Simulation summary

Compound & Space group & System & Functional & Remark & Result & measured \\
\hline
(110)-oriented MgSc$_2$Zn surface & Fm$\bar{3}$m & 7.3 Å thick & BLYP & - & density of states N(E) averaged over approximately E$_F$ ± 0.2 eV 1.366 states/eV per atom & - \\
Mo$_3$SnS$_6$Se$_2$ & P3m1 & - & GFN1-xTB (tight binding) & - & density of states N(E) averaged over approximately E$_F$ ± 0.4 eV 0.119 states/eV per atom & - \\
K$_2$CuO$_2$ & I4/mmm & - & HSE06 hybrid DFT & doubtful: the run may have ended in a false, metastable or unconverged electronic or spin state & calculated band gap 0.00 eV & - \\
SrCu$_3$O$_4$ & Pm$\bar{3}$n & neutral Cu vacancy defect (v$_\text{Cu}$), 32 atoms/cell & vdW-DF-cx & - & density of states N(E) averaged over approximately E$_F$ ± 0.4 eV 0.408 states/eV per atom & - \\
Ni$_2$In$_3$ & P$\bar{3}$m1 & Y substituting for In (Y$_\text{In}$) (6-fold site), dopant: Y, 16.7% & DFT (PBEsol) & - & density of states N(E) averaged over approximately E$_F$ ± 0.4 eV 0.405 states/eV per atom & - \\
Ti$_2$SiAs$_3$ & P$\bar{4}$m2 & - & optB86b-vdW & - & density of states N(E) averaged over approximately E$_F$ ± 0.4 eV 0.343 states/eV per atom & - \\
MgCdZnO$_3$ & C2/m & In substituting for Cd (In$_\text{Cd}$), dopant: In, 12.5% & HSE06 hybrid DFT & - & calculated largest E$_g$ near the Fermi energy 1.845 eV; calculated energy separation between the highest filled and lowest empty states 0.000 eV & - \\
UCuAs$_2$ & P4/nmm & Ni substituting for Cu (Ni$_\text{Cu}$), substitution level 1/8 & DFT-LDA & - & density of states N(E) averaged over approximately E$_F$ ± 0.4 eV 1.630 states/eV per atom; spin polarisation in the vicinity of the Fermi level 71.41 %; net spin magnetization integrated over the cell 16.12 μB; largest atomic spin magnetic moment 1.786 μB & - \\
Co2GaGe & Fm-3m & - & HSE06 hybrid DFT & - & calculated band gap 0.00 eV & - \\
SrIrZn$_2$ & P6$_3$/mmc & - & SevenNet-l3i5 (machine-learned potential) & - & polycrystalline shear modulus in the Voigt-Reuss-Hill approximation 15.75 GPa; Hill-averaged Young's modulus 43.93 GPa; elastic constant C$_{11}$ 124.3 GPa; elastic constant C$_{12}$ 98.56 GPa; elastic constant C$_{13}$ 32.69 GPa; elastic constant C$_{33}$ 86.79 GPa & - \\
FeInMn2N & P4/mmm & neutral iron-on-indium antisite defect (Fe(In)), 30 atoms per supercell, pure elements as reference & DFT (PBEsol) & doubtful: it relaxed to a cell whose proportions differ from the given one's by over 8% & E$_f$ 0.63 eV & - \\
Sb$_2$Se$_2$Te & R3m & Si substituting for Te (Si$_\text{Te}$), substitution level 1/7 & r2SCAN+rVV10 & - & substitutional energy 1.98 eV & - \\
Rh$_4$InSn$_6$ & I$\bar{4}$2m & - & r2SCAN+SOC & - & volume 21.0 Å^3/atom & - \\
YAgAl & P31m & neutral Y vacancy defect (v$_\text{Y}$), 54 atoms/cell & MVS & - & density of states N(E) averaged over approximately E$_F$ ± 0.4 eV 0.508 states/eV per atom & - \\
Fe$_8$Si & I4/mmm & - & DFT-LDA & doubtful: it includes the strain energy of another functional's geometry & formation energy per atom -0.23 eV atom⁻¹ & - \\
ordered MgSe0.1S0.1Te0.8 & C222, #21 & - & DFT (PBEsol) & - & formation energy per atom -0.90 eV atom⁻¹ & - \\
ScVO$_4$ (scandium orthovanadate) & C2/c & Ge substituting for vanadium (Ge$_\text{V}$), substitution level 1/4 & HSE06 hybrid DFT & doubtful: a hybrid seldom loses a moment, so this one has probably kept a false state from its start & calculated largest E$_g$ near the Fermi energy 3.623 eV; calculated energy separation between the highest filled and lowest empty states 0.000 eV; net spin magnetization integrated over the cell 0.000 μB; largest atomic spin magnetic moment 0.000 μB & undoped ScVO4 (I41/amd): optical gap 3.49 eV (77 K, lowest band of the luminescence excitation spectrum) \\
B2 PdAl & Pm$\bar{3}$m & Mg substituting for Pd (Mg$_\text{Pd}$), substitution level 1/16 & r2SCAN meta-GGA & - & density of states N(E) averaged over approximately E$_F$ ± 0.4 eV 0.306 states/eV per atom & - \\
NbPt$_2$ & - & (110)-oriented film, film thickness ~10 Å & DFT (PBEsol) & - & density of states N(E) averaged over approximately E$_F$ ± 0.2 eV 0.614 states/eV per atom & - \\
Cs$_2$LiAgTiTe$_4$ & P2 & - & DFT-LDA & doubtful: it includes the strain energy of another functional's geometry & mixing enthalpy with respect to C222 Cs$_2$Li$_2$TiTe$_4$ and C222 Cs$_2$Ag$_2$TiTe$_4$ 1.068 meV atom⁻¹ & - \\
TlAlI$_4$ & P2$_1$/c & neutral He interstitial defect (He$_\text{i}$), 24 atoms/cell & HSE06 hybrid DFT & - & calculated largest E$_g$ near the Fermi energy 4.405 eV; calculated energy separation between the highest filled and lowest empty states 4.405 eV & - \\
YCuSi & P-6m2 & (11-20) surface, 16.3 Å film & r2SCAN+SOC & doubtful: it includes the strain energy of another functional's geometry & surface energy 1.70 J/m2 & - \\
As$_2$SSe$_2$ & R$\bar{3}$m & ultrathin sheet, 1-layer & r2SCAN+D3(BJ) & - & formation energy per atom -0.07 eV atom⁻¹ & - \\
(11$\bar{2}$0)-oriented Ga$_3$BN$_2$P$_2$ surface & P3m1 & 8.3 Å thick & r2SCAN meta-GGA & - & ionization potential (IP) 5.18 eV & - \\
RuRh8 & I4/mmm & (100) surface, 4.0 Å film & HSE06 hybrid DFT & - & vacuum work function 3.87 eV & - \\
Lu$_5$Sc$_3$C$_6$ & P1 & - & HSE06 hybrid DFT & - & calculated band gap 1.18 eV & - \\
TaMoN & P4/nmm & Ni substituting for Mo, 1 in 8 & HSE06 hybrid DFT & - & density of states N(E) averaged over approximately E$_F$ ± 0.4 eV 0.280 states/eV per atom & - \\
Mo$_7$Ni & Im$\bar{3}$m & Co substituting for Ni (Co$_\text{Ni}$), substitution level 1/4 & DFT (PBEsol) & - & density of states N(E) averaged over approximately E$_F$ ± 0.4 eV 0.905 states/eV per atom; spin polarisation in the vicinity of the Fermi level -2.60 %; largest atomic spin magnetic moment 1.252 μB & - \\
(100)-oriented SrRuIrGa$_2$ surface & I$\bar{4}$m2 & 6.4 Å thick & r2SCAN meta-GGA & - & density of states N(E) averaged over approximately E$_F$ ± 0.2 eV 0.706 states/eV per atom & - \\
rock salt scandium(III) nitride & - & - & vdW-DF3-opt2 & - & calculated energy separation between the highest filled and lowest empty states 0.058 eV & - \\
LaY$_4$Al$_2$ & - & (11$\bar{2}$0)-oriented film, around 8 Å in thickness, indices relative to the ordered structure's axes, outermost Al exchanged for Cd & DFT (PBEsol) & - & vacuum work function 3.33 eV & - \\
quadruple perovskite SrFe4Cu3O12 & Im-3 & neutral O vacancy, 40-atom cell & BEEF-vdW & - & density of states N(E) averaged over approximately E$_F$ ± 0.4 eV 0.499 states/eV per atom; spin polarisation in the vicinity of the Fermi level -20.69 %; net spin magnetization integrated over the cell 23.89 μB; largest atomic spin magnetic moment 3.038 μB & - \\